Simulation summary

Within DFT-PBE, cubic HfO2 (space group Fm-3m) is found to have a V/N of 11.0 A^3/atom. Measurements on it find a volume of 11.15 Å³/atom (diffraction). AgPb3 (space group I4/mmm) (+1.5% biaxial strain in the (100) plane) was studied in PET-OMat-S (machine-learned potential), where its total energy per atom referenced to zero strain equals -0.037 meV per atom and its half-trace of the in-plane stress tensor (compression negative) equals -0.005 GPa. Within HSE06@PBE, orthorhombic Bi4O4Cl3Br (space group Amm2) ((001) biaxial strain, ε = +3%) is found to have a computed smallest direct gap of 3.287 eV. Within DFT-PBEsol, tetragonal SrCaZr2O6 (space group I-42m) is found to have an average electron effective mass of 0.91 m_e. Within PET-OMat-S (machine-learned potential), monoclinic SbGa3Al2N6 (space group Cm) is found to have a V/N of 12.3 A^3/atom. hexagonal BaMnS3 (space group P63/mmc) was studied in MACE-MPA-0 (machine-learned potential), where its K0 equals 46 GPa. Within DFT (LDA), Nb2Mo2Se5Te3 (space group Pm) (-0.8% uniaxial strain along [001]) is found to have a DOS within ~0.4 eV of EF of 0.429 states/eV per atom. A freestanding sheet of VSe2 (constrained to the SnSe2 lattice) was studied in DFT-PBE, where its magnetization M equals 0.33 μ_B/atom. trigonal ScAl3N4 (space group P3m1) (at 16 GPa) was studied in DFT-PBEsol, where its static εr equals 9.5. In experiments on Al0.75Sc0.25N (wurtzite, P63mc), the static permittivity is 12.5 (film, along c, impedance spectroscopy). trigonal Bi2Se (space group P-3m1) ((0001) biaxial strain, ε = +1%) was studied in GFN1-xTB (tight binding) (remark: doubtful: it relaxed to a cell whose proportions differ from the given one's by over 8%), where its V/N equals 28.5 A^3/atom. Within DFT-PBE, monoclinic HfTiB2 (space group P21/m) is found to have a computed energy band gap of 0.00 eV. half-Heusler TiNiSi was studied in MACE-MPA-0 (machine-learned potential), where its formation enthalpy equals -0.71 eV/atom. Within DFT-PBEsol, orthorhombic ScNbO4 (space group Pmn21) (constrained to the YNbO4 lattice) is found to have a computed energy band gap of 2.87 eV. In experiments on unstrained ScNbO4 (monoclinic wolframite-type, P2/c), the band gap is 4.8 eV (powder, UV-vis diffuse reflectance). Within PBE+D3(BJ), rhombohedral CdSnS3 (space group R3m) (under uniaxial strain of +3% in the [1-100] direction, other dimensions fixed) is found to have a DOS within ~0.2 eV of EF of 0.207 states/eV per atom, a total energy per atom referenced to zero strain of 3.814 meV per atom and a longitudinal stress in uniaxial tension (+) or compression (−) of 2.163 GPa. tetragonal NaBiO2 (space group P4mm) was studied in SevenNet-l3i5 (machine-learned potential) (remark: doubtful: it relaxed to a cell whose proportions differ from the given one's by over 8%; without LO-TO splitting), where its maximum zone-center phonon frequency (no LO-TO splitting) equals 380 cm^-1. orthorhombic Ir3VO8 (space group Cmmm) was studied in DFT-PBE (remark: doubtful), where its largest single-site spin moment (m_max) equals 0.788 μ_B. Within PBE0, cubic Cs2TlInF6 (space group Fm-3m) is found to have a computed smallest direct gap of 6.355 eV. Within AM05, matlockite (PbFCl) (space group P4/nmm) is found to have a G_VRH of 20.91 GPa, an isotropic Young's modulus in the Voigt–Reuss–Hill (VRH) scheme of 55.87 GPa, a C11 of 86.27 GPa, a C12 of 45.35 GPa and a C13 of 44.78 GPa. Within DFT-PBE, K2NiF4-type Sr2TiO4 is found to have a V/N of 13.9 A^3/atom. Measurements on Sr2TiO4 (I4/mmm) find a volume of 13.58 Å³/atom (diffraction). Within MACE-MPA-0+D3(BJ) (machine-learned potential), monoclinic Ga6PAs5 (space group Cm) ((001) biaxial strain, ε = -1.5%) is found to have a V/N of 21.9 A^3/atom. zinc blende GaAs (space group F-43m) was studied in PET-OMAD-S (machine-learned potential), where its K0 equals 64 GPa. In experiments on GaAs (F-43m), the bulk modulus is 74.8 GPa. Within DFT-PBE, rhombohedral Cs4NiAu6Ge2 (space group R-3m) is found to have a largest single-site spin moment (m_max) of 0.000 μ_B. Within MACE-MPA-0 (machine-learned potential), C14 TiMn2 is found to have a V/N of 12.7 A^3/atom. In the lab, it shows a volume of 13.38 Å³/atom (diffraction). Within DFT-PBE, orthorhombic TaWN2 (space group Pmm2) is found to have a cell parameter a of 2.890 Å, a b lattice parameter of 2.912 Å, a c lattice constant of 5.042 Å, a volumetric mass density of 15.37 g/cm^3 and a nearest-neighbor distance averaged over all atoms of 2.214 Å. tetragonal Na5Sr2Bi3 (space group I4/mmm) was studied in PET-OMat-S (machine-learned potential), where its V/N equals 36.3 A^3/atom. GeS (space group R3m) was studied in DFT (LDA), where its energy relative to the rock-salt phase equals -2.11 meV per atom. Within DFT (r2SCAN), trigonal WHf3Se5Te3 (space group P3m1) is found to have a DOS within ~0.4 eV of EF of 0.277 states/eV per atom. Within SevenNet-l3i5 (machine-learned potential), orthorhombic HgGa2S4 (space group Aem2) is found to have a G_VRH of 18.24 GPa, an isotropic Young's modulus in the Voigt–Reuss–Hill (VRH) scheme of 46.47 GPa, a frequency of the highest optical mode at Γ in the computed cell of 356.2 cm^-1 and a total-energy difference E − E(ordered I-4) of 20.36 meV per atom. A freestanding sheet of WMo2S4TeSe was studied in DFT-PBEsol (remark: doubtful), where its ionization potential (IP) equals 5.28 eV. trigonal In5AlP4As2 (space group P3m1) ((0001) biaxial strain, ε = -3%) was studied in HSE06@PBE, where its computed energy band gap equals 1.06 eV. Within DFT-PBE, tetragonal RbCuMnS2 (space group I-4m2) ((001) biaxial strain, ε = -4.5%) is found to have a lattice strain perpendicular to the (001) planes of 3.355 %. Within DFT-PBEsol, orthorhombic AuAgGa4 (space group Pmn21) (+1.6% (010) biaxial strain, out-of-plane dimension fixed) is found to have a DOS within ~0.4 eV of EF of 0.335 states/eV per atom, a total energy per atom referenced to zero strain of 4.949 meV per atom and a half-trace of the in-plane stress tensor (compression negative) of 2.758 GPa.